compound  space group  case  theory  remark  result  experiment
trigonal MoNb2TaC2  P3m1  -  r²SCAN+rVV10  -  density of states N(E) averaged over approximately E_F ± 0.4 eV 0.354 states/eV per atom  -
monoclinic ZnSnBaSb2  Cc  -  HSE12s  -  density of states N(E) averaged over approximately E_F ± 0.4 eV 0.098 states/eV per atom  -
trirutile-type Ta2MgO6  -  gold substitutional on magnesium (Au(Mg)), 1/4 substitution  r²SCAN  -  net spin magnetisation per cell 1 μB; max. atomic spin moment m_s 0.535 μB  -
NiCu2Zn3  P-3m1  Ag substituting for Cu (site 3 of 3), 1 in 12  r²SCAN  -  energy of substitution 0.47 eV  -
tetragonal Al4InPt3Ca2  P-4m2  neutral native calcium interstitial (Ca(i)), 30-atom supercell  HSE  -  density of states N(E) averaged over approximately E_F ± 0.4 eV 0.376 states/eV per atom  -
rhombohedral TiBaO3  -  silicon substitutional on titanium (Si(Ti)), doped with 7.14% silicon  GGA-PBEsol  -  calculated widest band gap in the vicinity of the Fermi level 2.284 eV; calculated occupied-unoccupied gap 2.284 eV  undoped TiBaO3 (P4mm): band gap 3.2 eV
Zr4PtSi  P4/mcc  (101) surface, 6.2 Å film  PET-MAD-S 1.6 (machine-learned potential)  -  E_surf 1.89 J m⁻²  -
Ca4Ag3Bi8  P-4m2  neutral Bi vacancy (site 2 of 4), 30-atom cell  GGA-PBEsol  -  average nearest-neighbor outward relaxation at the defect site -0.049 Å; maximum change in position of a host atom 0.781 Å  -
Ta2Pd9Ni  P4/mmm  neutral Ni-on-Ta antisite, 48-atom cell, from the pure elements  r²SCAN  -  E_f 1.63 eV  -
Ba2AgB2O6  C2/m  neutral O vacancy (site 1 of 2), 66-atom cell, from the pure elements  HSE  doubtful: it includes the strain energy of another functional's geometry  E_f 1.97 eV  -
orthorhombic AlGa3P4  C222_1  indium substitutional on gallium (In(Ga)) (site 1 of 2), 1/12 substitution  r²SCAN  -  calculated widest band gap in the vicinity of the Fermi level 1.887 eV; calculated occupied-unoccupied gap 1.887 eV  -
monoclinic ZnMg3Ca  P2_1/m  -  BEEF-vdW  doubtful: it includes the strain energy of another functional's geometry  ΔH_f -0.11 eV per atom  -
CaIrSn3  I4mm  (100) surface, 7.1 Å film  r²SCAN  doubtful: the cells may differ in a second way, such as a distortion that only some of them made, so their differences needn't come from the stated change  slab thickness between the outermost nuclei 5.391 Å  -
tetragonal Cu2SrSiS4  I-42m  -  r²SCAN  -  hole effective mass (harmonic mean over directions) 0.749 m_e  -
hexagonal Mn3Hf2Ge  P6_3/mmc  (10-10) slab, 4.3 Å thick film  PBEsol+SOC  doubtful  electron work function 3.92 eV  -
hexagonal Co2Sc  P6_3/mmc  (10-10) slab, 8.2 Å thick film  r²SCAN  -  density of states N(E) averaged over approximately E_F ± 0.2 eV 0.785 states/eV per atom; spin polarization around the Fermi energy -33.79 %; max. atomic spin moment m_s 1.962 μB  -
tetragonal Al5FeRu4  P4/mmm  (110) slab, 8.4 Å thick film  HSE  -  density of states N(E) averaged over approximately E_F ± 0.2 eV 0.337 states/eV per atom; spin polarization around the Fermi energy -13.30 %; max. atomic spin moment m_s 2.992 μB  -
trigonal PbCoIrO6  P312  -  r²SCAN  -  density of states N(E) averaged over approximately E_F ± 0.4 eV 0.592 states/eV per atom  -
Bi2Pd5Sr  -  film, in (001) orientation,, ca. 12 Å thick, in the ordered crystal's own setting, outermost Bi sites occupied by Pb  vdW-DF-cx  -  calculated electronic band gap 0.00 eV  -
trigonal Ag3Au2Y3  P31m  neutral hydrogen in an interstitial position (H(i)), 24-atom supercell, referenced to the pure elements  r²SCAN  -  E_f -0.28 eV  -
monoclinic SbSe2  C2/m  2D sheet, number of layers: 1  HSE12  -  calculated electronic band gap 1.90 eV  -
cubic TlHgKTe  F-43m  (110) slab, 8.5 Å thick film  HSE  doubtful: the cells may differ in a second way, such as a distortion that only some of them made, so their differences needn't come from the stated change  calculated min. direct gap 1.408 eV  -
triclinic Mo2ZrHfO10  P-1  -  r²SCAN+D3(BJ)  doubtful: the cell and its end members may not have kept one structure  mixing energy relative to ZrMoO5 and HfMoO5 in the C2/c structure -0.416 meV atom⁻¹  -
Ti6PdAu  Pm-3  Cu substituting for Pd, 1 in 4  HSE  -  energy of substitution 1.45 eV  -